Calculated properties

Calculations on PbSi5N8 (space group #166) with GFN1-xTB (tight binding) yield an elastic modulus C33 of 422.7 GPa, an elastic modulus C44 of 153.5 GPa, a νH of 0.200, a speed of sound (longitudinal, polycrystalline) of 8.659 km s⁻¹, a S-wave velocity of the polycrystalline material of 5.301 km s⁻¹ and a Debye temperature from elastic constants of 815.6 K.
With DFT-r2SCAN, we obtain for hexagonal WO3 (space group P6/mmm) a bulk elastic modulus of 194 GPa. In experiments on WO3 (P21/c), the bulk modulus is 27 GPa.
With DFT-r2SCAN, we obtain for LiAuSn2 (space group #164) (uniaxial [0001] strain of -0.5%) a lattice constant a of 4.386 angstrom, a c lattice constant of 5.416 angstrom, a density of 8.122 g/cm³, an average nearest-neighbor distance of 2.750 angstrom, a shortest Li nearest-neighbour distance of 2.708 angstrom and a maximum first-shell Li–neighbour separation r_max of 2.959 angstrom.
Calculations on Sr2TiSnO6 (space group #123) (P = 8 GPa) with GW (G0W0@PBE) yield a theoretical E_gap of 4.9 eV.
With DFT (LDA), we obtain for MgZnSe2 (space group #156) a volume of 23 Å^3/atom.
With DFT-PBE, we obtain for KLaSn2O6 (space group #123) an elastic modulus C33 of 271.4 GPa, an elastic modulus C44 of 74.78 GPa, a νH of 0.256, a speed of sound (longitudinal, polycrystalline) of 6.404 km s⁻¹, a S-wave velocity of the polycrystalline material of 3.668 km s⁻¹ and a Debye temperature from elastic constants of 504.8 K.
With DFT-PBE, we obtain for ZrSi2O6 (space group C222) (+3% shear strain between [001] and [100]) a me* of 0.65 mₑ.
Calculations on Sn3PbSeS3 (space group #74) with DFT-r2SCAN yield a volume of 26 Å^3/atom.
With DFT (LDA), we obtain for KLiBi2O6 (space group R3m) a DOS within ~0.2 eV of EF of 1.066 states/eV per atom.
Calculations on Pb2MgSeTe2 (space group #164) (constrained to the Pb2CdSeTe2 lattice) with DFT-PBE yield an average nearest-neighbor distance of 3.082 angstrom and an average of the 6 shortest interatomic distances from the Mg site of 3.043 angstrom.
With DFT-PBEsol, we obtain for Sr2H2ClBr (space group P4mm) a lattice constant a of 4.110 angstrom, a c lattice constant of 7.054 angstrom, a density of 4.078 g/cm³, an average nearest-neighbor distance of 2.676 angstrom, a shortest H nearest-neighbour distance of 2.457 angstrom and a maximum first-shell H–neighbour separation r_max of 2.480 angstrom.
Calculations on calcite-type NiCO3 with LAK yield a maximum local spin moment of 1.704 μB. In the lab, it shows an ordered moment of 1.9 μB (for Ni, at 4.5 K, by neutron diffraction, on a powder).
With HSE06@PBE, we obtain for rutile SnO2 a theoretical E_gap of 2.3 eV. Measurements on SnO2 (P42/mnm) find a band gap of 3.5 eV (n-type electrode).
With DFT-PBEsol, we obtain for Rb2ThF6 (space group #189) a softest optical mode frequency at q = 0 (negative if unstable) of 46.03 cm⁻¹, a direction-averaged optical dielectric constant of 2.416, a directionally averaged long-wavelength refractive index of 1.554 and a Δn (ne − no) of 0.035.
With DFT (LDA), we obtain for ScIn2P2As (space group #187) a volume of 26 Å^3/atom.
With DFT-r2SCAN, we obtain for Ni4GeSi3 (space group #146) (+3% isotropic strain within the (0001) plane) (remark: doubtful) a DOS within ~0.2 eV of EF of 0.333 states/eV per atom.